With PBEsol, we obtain for intermetallic LaSn2(100) surface in Cmmm (6.8-Å-thick slab) a surface formation energy of 1.0 J/m^2.
Calculations on the (110) surface of zinc-blende AlP in F-43m (5.8 Å film) with PBE0@PBE yield a computed E_g (direct) of 1.942 eV. In experiments on bulk AlP (F-43m), the smallest direct gap is 3.62 eV (experimental value from Madelung's handbook).
Calculations on a neutral silicon vacancy defect (v(Si)) (6-fold site) in GeSi2N4 in Imma (28-atom cell, μ_i = μ_i(pure element)) with PBEsol yield an E_f of 9.2 eV.
With r2SCAN, we obtain for tetragonal strontium dicarbide a computed widest DOS gap near the Fermi level E_F of 2.045 eV and a computed occupied-unoccupied gap of 2.045 eV.